Within HISS, monoclinic Ni<sub>4</sub>Pd<sub>3</sub>In<sub>3</sub> (P2/m) is found to have a volume of 16 Å³ per atom.

tetragonal V<sub>4</sub>Co<sub>4</sub>Zn<sub>3</sub>Cu (I4mm) was studied in GGA-PBEsol, where its volume equals 12 Å³ per atom.

Within r²SCAN+D3(BJ), Mo4ReS6Te4 (R3m, rhombohedral) (external pressure of 1 GPa) is found to have a volume of 20 Å³ per atom.

orthorhombic B<sub>4</sub>NP<sub>2</sub>As (Pmm2) (external pressure of 3 GPa) was studied in vdW-DF3-opt2, where its volume equals 13 Å³ per atom.

Within MACE-MPA-0 (machine-learned potential), Mg2SnSiN4 (I-4) (+2% uniaxial strain along [001]) is found to have a volume of 13 Å³ per atom.

Within GGA-PBEsol, hexagonal Pt<sub>2</sub>In (P6<sub>3</sub>/mmc) (external pressure of 15 GPa) is found to have a volume of 16 Å³ per atom.

Within GGA-PBEsol, tetragonal YTaO<sub>4</sub> (P-4m2) (external pressure of 5 GPa) is found to have a volume of 11 Å³ per atom. In experiments on YTaO4 (P2/c) at ambient pressure, the volume is 12.22 Å³/atom (diffraction).

Within PET-MAD-S 1.6 (machine-learned potential), La2NTeF (C2/m) is found to have a volume of 23 Å³ per atom.

trigonal CdZnTe<sub>2</sub> (P3m1) was studied in HSE06 hybrid DFT, where its volume equals 32 Å³ per atom.

Within PET-OMAD-S+D3(BJ) (machine-learned potential), Cu2HgGeSe2Te2 (Amm2) (+2.4% uniaxial strain along [100]) is found to have a volume of 25 Å³ per atom.

orthorhombic C<sub>10</sub>H<sub>6</sub>N<sub>4</sub>O<sub>4</sub> (Fmmm) was studied in rVV10, where its volume equals 10 Å³ per atom. As measured, it has a volume of 9.86 Å³/atom (293 K, diffraction).

Within rVV10, perfluoronaphthalene (C<sub>10</sub>F<sub>8</sub>) is found to have a volume of 12 Å³ per atom. In experiments on C10F8 (P21/c), the volume is 11.76 Å³/atom (100 K, diffraction).

Within r2SCAN meta-GGA, tetragonal GeMg<sub>4</sub>O<sub>5</sub> (I4/mmm) (external pressure of 15 GPa) is found to have a volume of 9 Å³ per atom.

tetragonal BaMg<sub>2</sub>AgSi (I4mm) was studied in GGA-PBEsol, where its volume equals 24 Å³ per atom.

Within r2SCAN meta-GGA, orthorhombic Rh<sub>2</sub>Al<sub>3</sub>In<sub>3</sub> (Pmc2<sub>1</sub>) (external pressure of 2 GPa) is found to have a volume of 18 Å³ per atom.

Ni3Al (I4/mmm) was studied in GGA-PBEsol, where its volume equals 11 Å³ per atom.